At the r2SCAN meta-GGA level, a Nb substitutional on Mo (site 2 of 2) in rhombohedral Y3MoO6 (R-3) (1 in 4) shows a lattice constant a of 9.508 Å, a lattice constant c of 10.86 Å, a mean distance from the doped site to its 6 nearest neighbours of 2.180 Å and a change in volume per atom of 0.240 %.
At the r2SCAN meta-GGA level, an Ag substitutional on Ru in tetragonal RuRh4Al5 (P4/mmm) (1 in 4) shows a lattice constant a of 2.987 Å, a lattice constant c of 14.91 Å, a mean distance from the doped site to its 8 nearest neighbours of 2.651 Å and a change in volume per atom of 0.740 %.
According to r2SCAN meta-GGA, an As substitutional on O (2-fold site) in monoclinic ZnWO4 (1 in 16) has a lattice constant a of 4.800 Å, a lattice constant b of 7.104 Å, a lattice constant c of 4.818 Å, a mean distance from the doped site to its nearest neighbour of 2.356 Å and a change in volume per atom of 24.70 %.
When SnS (Pnma) is measured, a = 11.32, b = 4.05, c = 4.242 Å (diffraction, on the paper's own axes). According to HSE06 hybrid DFT, orthorhombic SnS (Pnma) has a lattice constant a of 11.38 Å, a lattice constant b of 3.962 Å and a lattice constant c of 4.495 Å.
At the r2SCAN meta-GGA level, orthorhombic Sc2Zn3Si (Fmmm) shows a lattice constant a of 6.511 Å, a lattice constant b of 8.449 Å, a lattice constant c of 14.61 Å, a density of 5.192 g/cm³, a mean distance to the nearest neighbour of 2.593 Å and a mean distance from Si to its 3 nearest neighbours of 2.428 Å.
According to r²SCAN+D3(BJ), Zr2VSe6 (C2/m) (remark: doubtful: two programs disagree under rVV10) has a lattice constant a of 16.29 Å and a lattice constant c of 7.650 Å.
According to r2SCAN meta-GGA, a Te substitutional on P (next to 2 Ga and 2 In) in tetragonal ordered In0.6Ga0.4P (I-4m2) (10% Te) has a lattice constant a of 4.122 Å, a lattice constant c of 28.84 Å, a mean distance from the doped site to its 4 nearest neighbours of 2.778 Å and a change in volume per atom of 4.538 %.
According to DFT (PBEsol), a thin film exposing the (11-20) face of TaCo2NiSi5 (about 8 Å thick (on the ordered crystal's own axes)) has a lattice constant a of 6.593 Å, a lattice constant b of 9.590 Å, a mean distance to the nearest neighbour of 2.285 Å and a height between the outermost atoms of 5.950 Å.
According to r2SCAN meta-GGA, a Sr substitutional on Ba (site 2 of 2) in monoclinic Ba4NiSbO8 (P2/m) (1 in 8) has a lattice constant a of 5.739 Å, a lattice constant b of 5.738 Å, a lattice constant c of 7.112 Å, a mean distance from the doped site to its 9 nearest neighbours of 2.735 Å and a change in volume per atom of -1.354 %.
At the DFT (PBEsol) level, tetragonal TaMnIrRh (I-4m2) shows a lattice constant a of 3.905 Å and a lattice constant c of 7.447 Å.
At the r2SCAN meta-GGA level, monoclinic Y6GeTe3Se2 (C2/m) shows a lattice constant a of 7.278 Å, a lattice constant b of 12.60 Å, a lattice constant c of 7.464 Å, a density of 5.882 g/cm³, a mean distance to the nearest neighbour of 2.905 Å and a β of the conventional cell of 108.9 °.
According to r2SCAN meta-GGA, Ta6V7 (R-3m) has a lattice constant a of 5.014 Å, a lattice constant c of 27.91 Å, a density of 11.82 g/cm³, a mean distance to the nearest neighbour of 2.625 Å and a shortest distance between two atoms of 2.492 Å.
At the r2SCAN meta-GGA level, Au3SnP7 (P21/m) shows a lattice constant a of 6.331 Å, a lattice constant b of 11.06 Å and a lattice constant c of 6.450 Å.
According to r2SCAN meta-GGA, a Ni substitutional on Cu in tetragonal Ti2FePt2CuAl2 (P-4m2) (1 in 4) has a lattice constant a of 4.289 Å, a lattice constant c of 6.127 Å, a mean distance from the doped site to its 8 nearest neighbours of 2.628 Å and a change in volume per atom of -0.355 %.
At the HSE06 hybrid DFT level, a 2D sheet of LaBrI2 shows a lattice constant a of 4.369 Å, a lattice constant b of 9.995 Å and a height between the outermost atoms of 4.185 Å.
According to DFT (PBEsol), a thin film exposing the (110) face of V2Mo (about 11 Å thick) has a lattice constant a of 4.259 Å, a lattice constant b of 9.026 Å, a mean distance to the nearest neighbour of 2.537 Å and a height between the outermost atoms of 8.525 Å.